First-principles data

PBE predicts that manganese diboride [P6/mmm, no. 191] (-3.6% biaxial strain in the (11-20) plane, other dimensions held) (remark: not the ground state) has a density of states within about 0.2 eV of the Fermi energy of 0.296 states/eV per atom, an average Fermi velocity of 5.227 10⁵ m/s, a spin polarization P close to the Fermi level of -1.50 %, a largest local spin magnetic moment μ_spin of 1.553 Bohr magnetons, an E_strained − E_unstrained of 41.25 meV atom⁻¹ and an average in-plane stress (σ_xx + σ_yy)/2 (tensile > 0) of -26.93 GPa. In experiments on unstrained MnB2 (P6/mmm), the ordered moment is 2.6 μB (powder, for Mn, neutron diffraction).
PBEsol predicts that a two-dimensional crystal of WSSe has an average in-plane Young's modulus Y_2D of 138.6 N/m.
PBEsol gives ZrTaSi₂ [R-3m, no. 166] (-2% biaxial strain in the (0001) plane) a volume of 17.5 Å³ per atom.
PET-OMAD-S (machine-learned potential) predicts that InGa3AsSb3 [R3m] has a second-order elastic constant C44 of 23.03 GPa, a ν_H of 0.277, an empirical Vickers hardness estimate of 3.882 GPa, a longitudinal acoustic velocity (polycrystalline average) of 3.867 km/s, a polycrystalline shear wave velocity of 2.147 km/s and an elastic Debye temperature θ_D of 233.2 K.
r2SCAN+D3(BJ) predicts that ordered W₀.₅Mo₀.₅SeTe [P-6m2, no. 187] has a heat of formation of -0.43 eV per atom.
PBE predicts that BaCsClBr₂ [P4/mmm, no. 123] has a modulus of rigidity (Hill average) of 6.35 GPa, an E_Hill of 16.73 GPa, a second-order elastic constant C11 of 35.49 GPa, a second-order elastic constant C12 of 4.33 GPa and a second-order elastic constant C13 of 4.34 GPa.
PBE gives Al₆ZnSiN₈ [Pm, no. 6] (-0.75% biaxial strain in the (010) plane) a volume of 10.5 Å³ per atom.
r2SCAN+rVV10 gives Al₂NBr [P-6m2, no. 187] a crystal density of 3.102 g/cm³, a mean nearest-neighbor separation of 2.223 Å, a lattice parameter along the a axis of 3.180 Å, a cell parameter along the c axis of 18.08 Å and an Al-site bond length averaged over the 3 nearest neighbours of 2.223 Å.
revPBE gives IrRu₂VO₈ [Imm2, no. 44] (at 10 GPa) a density of states within about 0.4 eV of the Fermi energy of 0.514 states/eV per atom.
PBEsol predicts that SrSi2 [P4332] has a modulus of rigidity (Hill average) of 31.88 GPa, an E_Hill of 81.87 GPa, a second-order elastic constant C11 of 86.47 GPa, a second-order elastic constant C12 of 51.60 GPa, a second-order elastic constant C44 of 47.71 GPa and a ν_H of 0.284.
vdW-DF2 gives Au₂Ag [Cmcm, no. 63] (-1% biaxial strain in the (001) plane) a density of states within about 0.2 eV of the Fermi energy of 0.274 states/eV per atom.
LDA predicts that CuAl [R-3m, no. 166] (+0.5% biaxial strain in the (10-10) plane) has a density of states within about 0.2 eV of the Fermi energy of 0.317 states/eV per atom.
GLLB-SC predicts that ordered Ge₀.₂₅Si₀.₇₅O₂ [C2, no. 5] (+0.5% biaxial strain in the (001) plane) has an electron effective mass of 0.72 m_e.
SevenNet-l3i5 (machine-learned potential) gives Lu₂MgO₄ [I4/mmm, no. 139] a lowest ω_opt(Γ) (< 0 if imaginary) of -149.0 1/cm.
BLYP predicts that CaOsS3 [I4/mcm] has a heat of formation of -0.70 eV per atom.
r²SCAN predicts that Cu₃AgCo₂ [Pm, no. 6] (on the lattice of Pt2AgCu3) has a density of states within about 0.2 eV of the Fermi energy of 0.502 states/eV per atom, a spin polarization P close to the Fermi level of -43.75 % and a largest local spin magnetic moment μ_spin of 2.047 Bohr magnetons.
PBE gives a sheet of SbGaSe2Te a heat of formation of -0.22 eV per atom.
PET-OMat-S (machine-learned potential) predicts that VTi₃O₈ [C222, no. 21] has a lowest ω_opt(Γ) (< 0 if imaginary) of -329.2 1/cm.
revPBE predicts that ordered Hf₀.₅Zr₀.₅N [P4/mmm, no. 123] has a heat of formation of -1.80 eV per atom.
PBEsol gives ordered Cs₀.₅K₀.₅Br [P-3m1, no. 164] (+1.5% biaxial strain in the (0001) plane) a volume of 41.4 Å³ per atom.
LDA predicts that Ti2S3Se [P3m1] (on the lattice of Mo2S3Se) has a density of states within about 0.2 eV of the Fermi energy of 0.410 states/eV per atom.
HSE06@PBE predicts that trigonal elemental selenium [P3₂21, no. 154] (-2.25% uniaxial strain along [11-20]) has a theoretical smallest direct gap of 1.631 eV. When unstrained Se (P3221) is measured, the smallest direct gap is 1.95 eV (at an unstated temperature).
PBEsol predicts that hexagonal iron monogermanide [P6/mmm, no. 191] (+2.4% shear strain between [0001] and [1-100]) has a mean nearest-neighbor separation of 2.424 Å, a smallest first-neighbour distance of iron of 2.414 Å and a d_max from Fe to its first coordination shell of 2.469 Å.
PBEsol predicts that NbTa₂HfC₄ [I4/mmm, no. 139] (+1.5% biaxial strain in the (110) plane) has a volume of 11.5 Å³ per atom.
PBEsol predicts that Pb2TiHfO6 [Amm2] has a lattice parameter along the a axis of 4.018 Å, a b of 7.985 Å, a cell parameter along the c axis of 8.248 Å, a crystal density of 9.247 g/cm³, a mean nearest-neighbor separation of 2.041 Å and a smallest first-neighbour distance of oxygen of 1.790 Å.
PBEsol predicts that WMo [Ama2] has a density of states within about 0.2 eV of the Fermi energy of 0.505 states/eV per atom.
HSE06 predicts that a two-dimensional crystal of ordered Sn₀.₅Ge₀.₅O₂ (-1.6% uniaxial strain along a shortest lattice vector) has an ionization energy of 9.82 eV.
rev-vdW-DF2 predicts that NbN [Fm-3m] (at 7.5 GPa) has an average Fermi velocity of 8.780 10⁵ m/s.
HSE06 gives beta-silicon(IV) bromide a theoretical band gap of 5.30 eV.
PET-OMat-S (machine-learned potential) gives VTiTa₂Ge₄ [P2/m, no. 10] a volume of 17.4 Å³ per atom.
PBE gives Sr2MgWO6 [I4/m] (-3.6% biaxial strain in the (001) plane) a lattice parameter along the a axis of 5.424 Å, a cell parameter along the c axis of 8.318 Å, a crystal density of 6.505 g/cm³, a mean nearest-neighbor separation of 2.067 Å, a smallest first-neighbour distance of tungsten of 1.912 Å and a d_max from W to its first coordination shell of 1.968 Å. As measured, unstrained Sr2MgWO6 (I4/m) has a = 5.588, c = 7.949 Å (295 K, X-ray diffraction).
MACE-MPA-0+D3(BJ) (machine-learned potential) predicts that HfAl₂CaO₆ [R32, no. 155] has a heat of formation of -3.32 eV per atom.